Computed values

formula; symmetry; case; theory; result; experiment
Nb3Sb2; R-3m; at 4 GPa; r2SCAN; "cell parameter a 5.800 Å; c-axis lattice parameter 21.39 Å; density 8.348 g/cm^3; nearest-neighbor distance averaged over all atoms 2.856 Å; shortest Sb–neighbor distance in the first coordination shell 2.851 Å; distance from Sb to its farthest first-shell neighbor 2.994 Å"; -
WAlInO6; P-31c; -1.2% biaxial strain in the (11-20) plane; r2SCAN; "cell parameter a 4.958 Å; c-axis lattice parameter 9.083 Å; density 7.166 g/cm^3; nearest-neighbor distance averaged over all atoms 1.923 Å; shortest O–neighbor distance in the first coordination shell 1.882 Å; distance from O to its farthest first-shell neighbor 1.925 Å"; -
ReTe2Cl12; P-1; +1.2% uniaxial strain along [001]; r2SCAN+rVV10; "cell parameter a 6.442 Å; length of lattice vector b 6.911 Å; c-axis lattice parameter 10.69 Å; density 3.563 g/cm^3; nearest-neighbor distance averaged over all atoms 2.345 Å; shortest Re–neighbor distance in the first coordination shell 2.356 Å"; -
NiIrZr2Ge4; Pm; -; r2SCAN; "cell parameter a 5.833 Å; length of lattice vector b 3.764 Å; c-axis lattice parameter 6.304 Å; density 8.685 g/cm^3; nearest-neighbor distance averaged over all atoms 2.507 Å; β (conventional cell) 90.03 deg"; -
W3Ti2Ta3; Immm; -1.6% uniaxial strain along [001]; r2SCAN; "cell parameter a 3.253 Å; length of lattice vector b 4.560 Å; c-axis lattice parameter 18.08 Å; density 14.74 g/cm^3; nearest-neighbor distance averaged over all atoms 2.722 Å; shortest W–neighbor distance in the first coordination shell 2.663 Å"; -
LiAs3O8; C2/m; +1.5% biaxial strain in the (001) plane; r2SCAN; "cell parameter a 8.015 Å; length of lattice vector b 5.364 Å; c-axis lattice parameter 6.581 Å; density 4.232 g/cm^3; nearest-neighbor distance averaged over all atoms 1.726 Å; shortest O–neighbor distance in the first coordination shell 1.622 Å"; -
MgGa2HfO6; R3; -; HSE06; "cell parameter a 5.128 Å; c-axis lattice parameter 13.79 Å; density 6.953 g/cm^3; nearest-neighbor distance averaged over all atoms 1.947 Å; shortest Mg–neighbor distance in the first coordination shell 2.058 Å; distance from Mg to its farthest first-shell neighbor 2.139 Å"; -
Y4GeBiSe2; Imma; at 1 GPa; r2SCAN; "cell parameter a 8.371 Å; length of lattice vector b 8.401 Å; c-axis lattice parameter 11.87 Å; density 6.329 g/cm^3; nearest-neighbor distance averaged over all atoms 2.924 Å; shortest Se–neighbor distance in the first coordination shell 2.912 Å"; -
Sn2Rb2O3; R-3m; -; PBEsol; "cell parameter a 6.114 Å; c-axis lattice parameter 14.87 Å; density 4.723 g/cm^3; nearest-neighbor distance averaged over all atoms 2.340 Å; shortest O–neighbor distance in the first coordination shell 2.056 Å; distance from O to its farthest first-shell neighbor 2.056 Å"; a = 6.086, c = 15.101 Å (diffraction)
Pt2Fe2Zr4SbAs3; C2; -4.5% biaxial strain in the (100) plane; r2SCAN; "cell parameter a 13.78 Å; length of lattice vector b 5.820 Å; c-axis lattice parameter 5.837 Å; density 9.472 g/cm^3; nearest-neighbor distance averaged over all atoms 2.533 Å; shortest As–neighbor distance in the first coordination shell 2.522 Å"; -
InNi2La; Pmma; -; r2SCAN; "cell parameter a 5.271 Å; length of lattice vector b 4.100 Å; c-axis lattice parameter 7.159 Å; density 7.967 g/cm^3; nearest-neighbor distance averaged over all atoms 2.610 Å; minimum nearest-neighbour distance for Ni 2.554 Å"; -
Ti5Zr2C3N4; R3m; +1.2% biaxial strain in the (0001) plane; r2SCAN; "cell parameter a 3.148 Å; c-axis lattice parameter 52.73 Å; density 5.655 g/cm^3; nearest-neighbor distance averaged over all atoms 2.184 Å; shortest Zr–neighbor distance in the first coordination shell 2.251 Å; distance from Zr to its farthest first-shell neighbor 2.326 Å"; -
antimony trisulfide; -; atomically thin sheet, +1.6% uniaxial strain along a shortest lattice vector; r2SCAN; "cell parameter a 3.867 Å; length of lattice vector b 11.25 Å; nearest-neighbor distance averaged over all atoms 2.492 Å; thickness t measured between outermost atomic centres 4.768 Å; shortest S–neighbor distance in the first coordination shell 2.423 Å; distance from S to its farthest first-shell neighbor 2.663 Å"; -
Ti2ZrPb3O9; P4/mmm; -; r2SCAN; "cell parameter a 4.035 Å; c-axis lattice parameter 11.98 Å; density 8.109 g/cm^3; nearest-neighbor distance averaged over all atoms 2.136 Å; shortest Zr–neighbor distance in the first coordination shell 2.017 Å; distance from Zr to its farthest first-shell neighbor 2.135 Å"; -
TiHfCa2O6; I4/m; at 6 GPa; HSE06; "cell parameter a 5.421 Å; c-axis lattice parameter 7.898 Å; density 5.760 g/cm^3; nearest-neighbor distance averaged over all atoms 2.038 Å; shortest Ti–neighbor distance in the first coordination shell 1.926 Å; distance from Ti to its farthest first-shell neighbor 1.933 Å"; -
IrRuMoO6; P3m1; -2.4% biaxial strain in the (0001) plane; PBEsol; "cell parameter a 3.380 Å; c-axis lattice parameter 8.531 Å; density 9.546 g/cm^3; nearest-neighbor distance averaged over all atoms 2.080 Å; shortest Mo–neighbor distance in the first coordination shell 2.079 Å; distance from Mo to its farthest first-shell neighbor 2.183 Å"; -
AuZn5Ga4; R-3m; -; r2SCAN; "cell parameter a 3.019 Å; c-axis lattice parameter 61.17 Å; density 8.281 g/cm^3; nearest-neighbor distance averaged over all atoms 2.680 Å"; -
CdAgY2; P4/mmm; +3.6% biaxial strain in the (001) plane; r2SCAN; "cell parameter a 3.794 Å; c-axis lattice parameter 7.170 Å; density 6.404 g/cm^3; nearest-neighbor distance averaged over all atoms 3.210 Å; shortest Cd–neighbor distance in the first coordination shell 3.260 Å; distance from Cd to its farthest first-shell neighbor 3.794 Å"; -
Tl3AsS3; R3m; -; PBEsol; "cell parameter a 9.446 Å; c-axis lattice parameter 6.975 Å; density 7.248 g/cm^3; nearest-neighbor distance averaged over all atoms 2.586 Å; shortest As–neighbor distance in the first coordination shell 2.270 Å; distance from As to its farthest first-shell neighbor 2.270 Å"; a = 9.571, c = 6.989 Å (single crystal, single-crystal diffraction), density 7.18 g/cm³ (ellisite, calculated from X-ray cell)
Ni2CaBaSi2; P4mm; -; r2SCAN; "cell parameter a 3.999 Å; c-axis lattice parameter 8.781 Å; density 4.151 g/cm^3; nearest-neighbor distance averaged over all atoms 2.587 Å"; -
LiHTe; Pmc21; +0.75% biaxial strain in the (100) plane; PBEsol; "cell parameter a 6.727 Å; length of lattice vector b 4.478 Å; c-axis lattice parameter 8.951 Å; density 3.339 g/cm^3; nearest-neighbor distance averaged over all atoms 2.056 Å; shortest Li–neighbor distance in the first coordination shell 2.801 Å"; -
CuCo9WTi; R3m; +1.5% uniaxial strain along [1-100]; PBEsol; "cell parameter a 5.071 Å; c-axis lattice parameter 18.19 Å; density 10.27 g/cm^3; nearest-neighbor distance averaged over all atoms 2.460 Å; shortest W–neighbor distance in the first coordination shell 2.453 Å; distance from W to its farthest first-shell neighbor 2.554 Å"; -
Ge2Sn2TeSSe2; Cm; -; r2SCAN+rVV10; "cell parameter a 14.44 Å; length of lattice vector b 4.056 Å; c-axis lattice parameter 8.809 Å; density 5.540 g/cm^3; nearest-neighbor distance averaged over all atoms 2.631 Å; β (conventional cell) 125.5 deg"; -
Ga8P4As3Sb; P3m1; -1% uniaxial strain along [11-20]; r2SCAN; "cell parameter a 3.957 Å; c-axis lattice parameter 26.18 Å; density 4.844 g/cm^3; nearest-neighbor distance averaged over all atoms 2.398 Å; ⟨ε⊥⟩ 0.215 %"; -
Al6VTa; Cmmm; -1% biaxial strain in the (010) plane; r2SCAN; "cell parameter a 5.311 Å; length of lattice vector b 16.12 Å; c-axis lattice parameter 8.297 Å; density 5.522 g/cm^3; nearest-neighbor distance averaged over all atoms 2.646 Å; shortest V–neighbor distance in the first coordination shell 2.640 Å"; -
TaScS4; P2/m; -; HSE06+D3; "cell parameter a 5.912 Å; length of lattice vector b 3.531 Å; c-axis lattice parameter 6.198 Å; density 4.545 g/cm^3; nearest-neighbor distance averaged over all atoms 2.450 Å; β (conventional cell) 90.06 deg"; -
NbNaCs2OF5; I4mm; +0.5% uniaxial strain along [110]; r2SCAN; "cell parameter a 6.323 Å; c-axis lattice parameter 8.719 Å; density 4.695 g/cm^3; nearest-neighbor distance averaged over all atoms 2.260 Å; shortest O–neighbor distance in the first coordination shell 1.776 Å; distance from O to its farthest first-shell neighbor 1.776 Å"; -
Ni3CoPd2Ir2Si4; Fmm2; C2 order; r2SCAN; "cell parameter a 7.021 Å; length of lattice vector b 6.972 Å; c-axis lattice parameter 12.09 Å; density 10.60 g/cm^3; nearest-neighbor distance averaged over all atoms 2.303 Å"; -
Al9NbTi2; C2/m; +1% biaxial strain in the (001) plane; r2SCAN; "cell parameter a 9.489 Å; length of lattice vector b 3.858 Å; c-axis lattice parameter 11.43 Å; density 3.758 g/cm^3; nearest-neighbor distance averaged over all atoms 2.706 Å; shortest Nb–neighbor distance in the first coordination shell 2.723 Å"; -
Al2Mn3PdZr2; P3m1; spins ferromagnetic; r2SCAN; "cell parameter a 4.332 Å; c-axis lattice parameter 8.543 Å; density 6.070 g/cm^3; nearest-neighbor distance averaged over all atoms 2.640 Å"; -
ScPd2Pb; Fm-3m; -; r2SCAN; "cell parameter a 6.647 Å; density 10.52 g/cm^3; nearest-neighbor distance averaged over all atoms 2.878 Å"; a = 6.63 Å (powder X-ray diffraction)
In2AuAgTe8; P-1; -; PBEsol; "cell parameter a 6.763 Å; length of lattice vector b 6.842 Å; c-axis lattice parameter 8.505 Å; density 7.742 g/cm^3; nearest-neighbor distance averaged over all atoms 2.812 Å"; -